* TlInSeCl6 (I-4), [001] axis strained uniaxially by -0.8%: r²SCAN V/N 27 Å³ per atom
* PdAu2Sn4 (R-3m): r2SCAN+rVV10 V/N 23 Å³ per atom
* MgTa2C (R-3m): HSE V/N 16 Å³ per atom
* ZrTe2 (R-3m), P = 4.5 GPa: rVV10 V/N 29 Å³ per atom
* CaCoPtO6 (P312): r²SCAN V/N 12 Å³ per atom
* Sc3Au2Sn3 (P-62m): GGA-PBEsol V/N 21 Å³ per atom
* Cd3N2 (P-3m1): optB88-vdW V/N 16 Å³ per atom
* Pt7Ni2 (P-31m), +0.8% biaxial strain in the (11-20) plane: MEAM (force field) V/N 14 Å³ per atom
* FeCo2AlC (P4/mmm), biaxially strained by +2% in the (100) plane: GGA-PBEsol V/N 10 Å³ per atom
* Ga2Al2As3Sb (Cmm2): r2SCAN+SOC V/N 24 Å³ per atom
* CaRh2C2 (Fddd): r2SCAN+SOC V/N 14 Å³ per atom
* In4As2NP (Cm), [001] axis strained uniaxially by +1%: r²SCAN V/N 24 Å³ per atom
* fluorite-type PtSn2 (Fm-3m): r²SCAN V/N 23 Å³ per atom [lab value: volume 22.19 Å³/atom (diffraction)]
* ordered Ca0.25Sr0.75S (P4/mmm), biaxially strained by -1.5% in the (100) plane: r²SCAN V/N 26 Å³ per atom
* TiNb3C3 (R3m): MS0 V/N 12 Å³ per atom
* Pd2AuAgSn (P3m1): MACE-MPA-0 (machine-learned potential) V/N 20 Å³ per atom
* Ti2InN (R-3m): r²SCAN V/N 14 Å³ per atom
* KO (C2/m): r2SCAN+D4 V/N 19 Å³ per atom [lab value: KO (Cmce): volume 19.10 Å³/atom (diffraction)]
* ScNiAl2 (Cmcm): HISS V/N 16 Å³ per atom
* RbMgBi (P4/nmm), biaxially strained by -0.75% in the (110) plane: DFT-LDA V/N 33 Å³ per atom
* Zn3HgSSe2Te (Pmm2): HSE V/N 25 Å³ per atom
* PtNiCuAl3 (P4mm): DFT-LDA V/N 13 Å³ per atom
* CuNiP (P4/nmm): PET-OMat-S (machine-learned potential) V/N 12 Å³ per atom
* HfSe2 (R-3m): SCAN+rVV10 V/N 26 Å³ per atom
* Li2PbGeS3Se (Cm): r²SCAN V/N 22 Å³ per atom
* Ti3N (R-3c): MACE-MPA-0 (machine-learned potential) V/N 14 Å³ per atom
* Sc3As2Se (Immm): GGA-PBEsol V/N 20 Å³ per atom
* ZrNi6Si4 (P-6m2): DFT-LDA V/N 12 Å³ per atom
* KAuF4 (I4/mcm): HSE V/N 18 Å³ per atom [lab value: volume 17.01 Å³/atom (diffraction)]
* ScAsS (P4/nmm): DFT-LDA V/N 17 Å³ per atom
* Ti3S2Se4 (P3m1), biaxially strained by +1% in the (0001) plane: BEEF-vdW V/N 23 Å³ per atom
* Ti2TaAl5 (Pmmm): MACE-MPA-0 (machine-learned potential) V/N 16 Å³ per atom